When GeO₅Sr₃ (P4̄3m, #215) is calculated with r²SCAN+rVV10, the ΔHf is -2.81 eV per atom.
When CuHfTaZr (I4/mmm, #139) is calculated with BEEF-vdW, the ΔHf is 0.05 eV per atom.
When CuPtTi (P4/nmm, #129) is calculated with PET-MAD-S 1.6 (machine-learned potential), the mean atomic volume is 14.6 Å3/atom.
We ran DFT-r2SCAN on half-Heusler HfPtGe (F-43m) (at 10 GPa) (remark: without LO-TO splitting) and found that its highest optical phonon frequency at Γ is 202 1/cm.
When GeO₄Sn (Cmmm, #65) (-1.5% (001) biaxial strain) is calculated with DFT-r2SCAN, the mean atomic volume is 10.5 Å3/atom.
When AgBiBr₆Fr₂ (Fm3̄m, #225) is calculated with PBE0-1/3, the computed VBM–CBM gap is 3.38 eV.
When chalcopyrite As₂GaIn is calculated with DFT (LDA), the computed VBM–CBM gap is 0.00 eV. Experimentally, Ga0.5In0.5As (alloy, F-43m) has a band gap of 0.72 eV (polycrystal, 300 K, direct, n = 5e16 to 2.5e18 cm-3, photoconductivity).
We ran DFT (LDA) on Bi₃In₄Sb (I4mm, #107) and found that its electronic density of states near the Fermi level (within about 0.4 eV) is 0.348 states/eV per atom and its InBi–InSb mixing energy (P4/nmm endmembers as reference) is 2.450 meV atom⁻¹.
We ran PET-OMAD-S+D3(BJ) (machine-learned potential) on rhombohedral InSe (uniaxial strain ε = -1.5% along [11̄00]) and found that its E(ε) − E(0) is 1.141 meV atom⁻¹ and its uniaxial stress (tension positive) is -0.899 GPa.
We ran DFT-HSE06 on Cl₂CuRb (P4/nmm, #129) and found that its computed VBM–CBM gap is 3.18 eV.
We ran DFT-PBEsol on Zr2AuC (P63/mmc) and found that its computed VBM–CBM gap is 0.00 eV.
We ran MACE-MPA-0 (machine-learned potential) on Mo₃Ta (Fm3̄m, #225) and found that its mean atomic volume is 16.3 Å3/atom.
When Na₂PtS₂ (Immm, #71) is calculated with DFT-PBEsol, the hole effective mass (harmonic mean over directions) is 1.089 mₑ.
When SSnTe (I2₁2₁2₁, #24) (uniaxial strain ε = -3% along [100]) is calculated with DFT-r2SCAN, the computed VBM–CBM gap is 1.15 eV.
We ran DFT-HSE06 on CTi₆ (P3̄1m, #162) and found that its computed VBM–CBM gap is 0.00 eV.
When GeSn (R3̄m, #166) (+2% (0001) biaxial strain) is calculated with SCAN, the electronic density of states near the Fermi level (within about 0.2 eV) is 0.174 states/eV per atom and the average Fermi velocity is 5.113 10⁵ m/s.
We ran PBEsol+DMFT on As₃MoTaW (R3, #146) and found that its largest paramagnetic-state d-shell local moment at long times is 0.146 μ_B, its max. d-shell μ_inst is 1.767 μ_B and its quasiparticle mass enhancement 1/Z is 1.063.
When CrMoSi4C6 (P3m1) is calculated with DFT-r2SCAN, the mean atomic volume is 10.9 Å3/atom.
We ran r²SCANh on BaBi₄Cs₄Sr₃ (I4̄2m, #121) (-1.6% (001) biaxial strain) and found that its computed VBM–CBM gap is 1.51 eV.
We ran DFT (LDA) on CoLa₃Sn (Pm3̄m, #221) (-1.6% (111) biaxial strain) and found that its electronic density of states near the Fermi level (within about 0.2 eV) is 0.750 states/eV per atom, its E(ε) − E(0) is 5.316 meV atom⁻¹ and its mean in-plane stress σ∥ (positive = tensile) is -1.930 GPa.
We ran DFT-PBEsol on Al₄CdRu₃ (Pmmm, #47) (remark: without LO-TO splitting) and found that its highest optical phonon frequency at Γ is 375 1/cm.
We ran DFT-PBEsol on AuGeLu (P6₃mc, #186) (uniaxial strain ε = -1% along [11̄00]) and found that its a is 4.354 Å, its c-axis length is 7.037 Å, its theoretical density is 12.68 g cm⁻³, its average nearest-neighbour interatomic distance is 2.696 Å, its minimum first-shell distance around Lu is 2.894 Å and its longest Lu–neighbour distance in the first coordination sphere is 3.519 Å. When unstrained AuGeLu (P63mc) is measured, a = 4.378, c = 7.114 Å (X-ray diffraction).
We ran DFT-PBEsol on Cd₃Hg₃SeTe₅ (Pmm2, #25) and found that its G_VRH is 13.69 GPa, its VRH-averaged elastic modulus E is 37.13 GPa, its Poisson's ratio (Voigt–Reuss–Hill average) is 0.356, its longitudinal sound velocity vl (polycrystalline) is 2.984 km/s, its polycrystalline transverse sound velocity is 1.411 km/s and its elastic-constant Debye temperature TD is 146.9 K.
When Au₃SiY₂ (R3̄m, #166) is calculated with HSE12s, the electronic density of states near the Fermi level (within about 0.2 eV) is 0.474 states/eV per atom.